Simulation summary

Task: estimate the vdW-DF-C09 result for LaCuAg3Si2 (Amm2) (remark: doubtful: it includes the strain energy of another functional's geometry).
Answer: energy of formation -0.31 eV per atom

Task: estimate the r2SCAN meta-GGA result for HfCr2AlC2 (P63/mmc).
Answer: energy of formation -0.41 eV per atom

Q: What does DFT (PBEsol) give for Be2Zn2S3Se (No. 156)?
A: The energy of formation is -0.83 eV per atom.

Task: estimate the HSE06 hybrid DFT result for ZrPt7 (Fm-3m) (remark: doubtful: it includes the strain energy of another functional's geometry).
Answer: energy of formation -0.58 eV per atom

Q: What does DFT (PBEsol) give for In2Al4As5Bi (P3m1)?
A: The energy of formation is -0.22 eV per atom.

Task: estimate the rMS-RPBEl result for C14H14I2N2OZn (No. 2) (remark: doubtful: it includes the strain energy of another functional's geometry).
Answer: energy of formation -0.13 eV per atom

Task: estimate the MACE-MPA-0 (machine-learned potential) result for Ba3Lu2Se6 (No. 139).
Answer: energy of formation -1.90 eV per atom

Q: What does OFR2 give for ZrTiB2 (No. 14) (remark: doubtful: it includes the strain energy of another functional's geometry)?
A: The energy of formation is -0.75 eV per atom.

Q: What does r2SCAN meta-GGA give for Y12AlSn3 (No. 123)?
A: The energy of formation is -0.39 eV per atom.

Task: estimate the r2SCAN meta-GGA result for MnInF6 (R-3m).
Answer: energy of formation -2.46 eV per atom

Q: What does PET-OMat-S (machine-learned potential) give for CuCoSnTe4 (Imma)?
A: The energy of formation is -0.12 eV per atom.

Q: What does TM give for Al4Se3S2 (No. 12) (remark: doubtful: it includes the strain energy of another functional's geometry)?
A: The energy of formation is -0.73 eV per atom.

Task: estimate the MACE-MPA-0 (machine-learned potential) result for Ta3Nb5N8 (No. 187) (P-6m2 ordering, 6% unlike pairs).
Answer: energy of formation -1.09 eV per atom

Task: estimate the r2SCAN meta-GGA result for Hf6Ga2Ge (No. 123).
Answer: energy of formation 0.09 eV per atom

Q: What does r2SCAN meta-GGA give for Mo2Cr3 (No. 139)?
A: The energy of formation is 0.25 eV per atom.

As measured, Hf5Ga3 (P63/mcm) has a formation enthalpy of -363.2 kJ/mol (298 K, direct synthesis calorimetry).
Q: What does N12 give for Hf5Ga3 (No. 123)?
A: The energy of formation is -0.39 eV per atom.

Task: estimate the PET-MAD-S 1.6 (machine-learned potential) result for Hf4GaGeC2 (No. 187).
Answer: energy of formation -0.90 eV per atom

Task: estimate the WC result for Mg3Y3PtAuAl (No. 174) (remark: doubtful: it includes the strain energy of another functional's geometry).
Answer: energy of formation -0.66 eV per atom

Q: What does HSE06 hybrid DFT give for NbNi2Al3 (No. 123)?
A: The energy of formation is -0.65 eV per atom.

Task: estimate the r2SCAN meta-GGA result for YInPb2O7 (Imma).
Answer: energy of formation -1.77 eV per atom

Task: estimate the r2SCAN meta-GGA result for NiNbGe2 (No. 129) (FM) (remark: doubtful: it includes the strain energy of another functional's geometry).
Answer: energy of formation -0.38 eV per atom

Task: estimate the r2SCAN meta-GGA result for MnCo4Al2Ga (No. 47) (remark: doubtful).
Answer: energy of formation -0.38 eV per atom

Task: estimate the PBEsol+D3 result for In2Al4PSb5 (Cm) (remark: doubtful: it includes the strain energy of another functional's geometry).
Answer: energy of formation -0.12 eV per atom

Q: What does DFT (PBEsol) give for YZnAl (P63/mmc)?
A: The energy of formation is -0.47 eV per atom.

Task: estimate the MACE-MPA-0+D3(BJ) (machine-learned potential) result for YInCu2Te4 (P2/m).
Answer: energy of formation -0.44 eV per atom

Q: What does SCAN give for CaHgGe (No. 62) (remark: doubtful: it includes the strain energy of another functional's geometry)?
A: The energy of formation is -0.57 eV per atom.

Q: What does r2SCAN meta-GGA give for Pd6HfGe4 (P-6m2)?
A: The energy of formation is -0.52 eV per atom.

Task: estimate the DFT (PBEsol) result for Ca4Cu4TeSSe4 (P-1).
Answer: energy of formation -1.08 eV per atom

Task: estimate the SevenNet-l3i5 (machine-learned potential) result for La4SbSe2S (Fmmm).
Answer: energy of formation -1.84 eV per atom

Task: estimate the DFT (PBEsol) result for ZrRuSb (No. 157).
Answer: energy of formation -0.59 eV per atom

Task: estimate the DFT (PBEsol) result for Pb6Se5 (C2/m).
Answer: energy of formation -0.40 eV per atom

Task: estimate the MACE-MPA-0 (machine-learned potential) result for Nb4CoPt3Al4 (No. 6).
Answer: energy of formation -0.58 eV per atom